Calculations on Ag1 Li1 P2 Y1 (space group Pmmm, No. 47) (-2% axial strain in the [010] direction) with PET-MAD-S 1.6 (machine-learned potential) (remark: doubtful: it relaxed to a cell whose proportions differ from the given one's by over 8%) yield a V/N of 17.5 Å³/atom.
Calculations on A15 Cr3Ir (+1.6% axial strain in the [110] direction) with PET-OMAD-S (machine-learned potential) yield a V/N of 12.2 Å³/atom. Measurements on unstrained Cr3Ir (Pm-3n) find a volume of 12.71 Å³/atom (diffraction).
Calculations on Mo1 Se1 Te1 (space group P3m1, No. 156) (ordered P3m1 structure with 14% unlike-atom pairs) with rev-vdW-DF2 yield a V/N of 23.0 Å³/atom.
With PBE, we obtain for Cu1 Pt3 (space group Pmmm, No. 47) a V/N of 14.8 Å³/atom.
Calculations on TaNbO5 (space group C2/m) (at 2 GPa) with PET-OMat-S (machine-learned potential) yield a V/N of 14.2 Å³/atom.
Calculations on Nb2O5 (space group I4/mmm) with LDA yield a V/N of 18.5 Å³/atom. In the lab, Nb2O5 (C2/c) shows a volume of 11.91 Å³/atom (diffraction).
Calculations on Pt6 Ta5 Ti1 (space group P2/m, No. 10) (P = 12 GPa) with r2SCAN yield a V/N of 15.4 Å³/atom.
Calculations on Cd1 O2 Zn1 (space group P-4m2, No. 115) with SevenNet-l3i5 (machine-learned potential) yield a V/N of 14.6 Å³/atom.
With PBEsol+D3, we obtain for Mg1 O2 Zn1 (space group P3m1, No. 156) (ordered P3m1 structure with 33% unlike-atom pairs) a V/N of 11.8 Å³/atom.
Calculations on β-quartz silica (-0.5% (0001) biaxial strain) with Vashishta (force field) yield a V/N of 13.2 Å³/atom. When unstrained SiO2 (P6222) is measured, the volume is 13.23 Å³/atom (diffraction).
Calculations on Ga1 In2 Sb3 (space group P3m1, No. 156) (-3% axial strain in the [0001] direction) with PBE yield a V/N of 34.1 Å³/atom.
With PBEsol, we obtain for θ-dinickel silicide (space group P6_3/mmc, No. 194) a V/N of 10.7 Å³/atom. When Ni2Si (P63/mmc) is measured, the volume is 10.51 Å³/atom (diffraction).
With SevenNet-l3i5 (machine-learned potential), we obtain for Ag2 Cu2 O1 S1 (space group Cmm2, No. 35) (-1% axial strain in the [100] direction) (remark: doubtful: it relaxed to a cell whose proportions differ from the given one's by over 8%) a V/N of 18.3 Å³/atom.
Calculations on Cu2 Hg1 S4 Sn1 (space group I-42m, No. 121) with r2SCAN yield a V/N of 21.3 Å³/atom.
With PET-OMat-S (machine-learned potential), we obtain for Al1 As3 Ga2 (space group Cm, No. 8) a V/N of 23.7 Å³/atom.
With revPBE, we obtain for lead metasilicate (PbSiO3) (space group Pm-3m, No. 221) a V/N of 10.8 Å³/atom. Experiment gives PbSiO3 (P2/c) a volume of 14.79 Å³/atom (diffraction).
Calculations on Ba2 Sb1 (space group I4/mmm, No. 139) with PET-OMAD-S (machine-learned potential) yield a V/N of 41.2 Å³/atom.
Calculations on Hg2STe (space group P3m1) with PET-MAD-S 1.6+D3(BJ) (machine-learned potential) yield a V/N of 30.1 Å³/atom.
With PBEsol, we obtain for H6 Na1 Tl1 Zn2 (space group P4/mmm, No. 123) (P = 5 GPa) a V/N of 9.7 Å³/atom.
With PBE, we obtain for O6 Si2 Ti1 (space group C2, No. 5) a V/N of 15.4 Å³/atom.
Calculations on CdSn5S6 (space group Pm) (-1.5% biaxial strain in the (010) plane) with rVV10 yield a V/N of 24.6 Å³/atom.
Calculations on tellurium (Te) (space group Pmma, No. 51) with r2SCAN+rVV10 yield a V/N of 32.2 Å³/atom. Experimentally, Te (P3221) has a volume of 33.77 Å³/atom (diffraction).
With MACE-MPA-0+D3(BJ) (machine-learned potential), we obtain for magnesium gallate (MgGa2O4) (space group R3m, No. 160) a V/N of 10.4 Å³/atom.
Calculations on Ga4 S1 Se3 (space group P3m1, No. 156) with PBE+D3(BJ) yield a V/N of 23.7 Å³/atom.
With PBE, we obtain for Hf2Zr2N3 (space group R3m) a V/N of 13.7 Å³/atom.
With PET-OMat-S (machine-learned potential), we obtain for C1 N2 Ta2 W1 (space group Pm, No. 6) (+1.2% axial strain in the [001] direction) a V/N of 11.5 Å³/atom.
Calculations on Au2 I1 O3 (space group R-3m, No. 166) (P = 4 GPa) with PET-OMAD-S (machine-learned potential) yield a V/N of 16.0 Å³/atom.
With PET-OMat-S (machine-learned potential), we obtain for BaFe2TiO6 (space group R3) (+2% uniaxial strain along [0001]) a V/N of 12.5 Å³/atom.
With PBE, we obtain for S1 Se1 Sn3 Te1 (space group I4mm, No. 107) a V/N of 29.2 Å³/atom.
With MACE-MPA-0 (machine-learned potential), we obtain for Au7 Cu1 (space group C2/m, No. 12) (+3% (100) biaxial strain) a V/N of 17.8 Å³/atom.
Calculations on Ge5Si (space group P-3m1) (-1% biaxial strain in the (0001) plane) with LDA yield a V/N of 21.0 Å³/atom.
Calculations on Hf1 Si1 Ta1 (space group Pnma, No. 62) with PET-OMat-S (machine-learned potential) yield a V/N of 17.7 Å³/atom.